Mg4GeSiO8 in P3m1, #156, neutral Si antisite on the Mg site (Si_Mg) (site 1 of 2), calculated in a cell of 28 atoms by PBE -> mean outward shift of the defect site's first shell of neighbours 0.118 Å, largest shift of a host atom 0.312 Å
MgAg in R-3m, #166 by PBE -> volume 18.5 Å³/atom; vs expt.: MgAg (Pm-3m): volume = 18.00 Å³/atom (diffraction)